Computed values

Crystal; Symmetry; System; Theory; Result; lab value
rock-salt manganese monoxide; -; double counting: following, kelvin: 600; PBEsol+DMFT at 600 K, paramagnetic; "E_g (DMFT, paramagnetic) 3.0 eV; maximum single-axis long-lived local moment of the paramagnetic phase from DMFT 4.8 μB; max. local √⟨m_z²⟩ (DMFT) 4.85 μB"; MnO (manganosite, Fm-3m): band gap = 3.6 eV
cubic EuPb3; Pm-3m, cubic; -; PBE; "maximum local magnetic moment 6.85 μB; saturation magnetization 0.00 T; magnitude of the spin polarization at the Fermi level 0.0 %; ferromagnetic stabilization energy relative to the lowest competing magnetic order -16 meV per magnetic atom"; -
monoclinic CuVF5; C2/c, monoclinic; -; r²SCAN+U; "maximum local magnetic moment 1.43 μB; saturation magnetization 0.00 T; ferromagnetic stabilization energy relative to the lowest competing magnetic order -74 meV per magnetic atom"; -
MnF2; P-31m; -; r²SCANh; volume 12.7 Å3/atom; MnF2 (P42/mnm): volume = 13.10 Å³/atom (diffraction)
trigonal Rb3InV2O8; P-3m1, trigonal; -; r2SCAN; volume 16.7 Å3/atom; -
hexagonal RbTlS; P63/mmc, hexagonal; -; r²SCAN+rVV10; volume 29.3 Å3/atom; -
tetragonal HfRu2P2; I4/mmm, tetragonal; -; PBE; formation energy per atom -0.79 eV/atom; -
VFeCo2As2; Pmn21; -; r2SCAN; volume 12.8 Å3/atom; -
rhombohedral PaO3; R-3m, rhombohedral; -; r2SCAN; formation energy per atom -2.81 eV/atom; -
triclinic MoBrCl3; P-1, triclinic; -; r²SCAN+U+rVV10; magnetic moment 0.00 Bohr magnetons per atom; -
monoclinic potassium hexachloroplumbate; P21/c, monoclinic; -; r²SCAN+rVV10; "V_avg (vs. Li, lower cutoff 1.5 V) 2.94 V; specific capacity for lithium down to 1.5 V 215 mAh/g; relative volume change upon reaction with lithium down to 1.5 V 12 %"; -
hexagonal Ca2CuZn2P3; P63/mmc, hexagonal; -; HSE06; theoretical band-gap energy 0.95 eV; -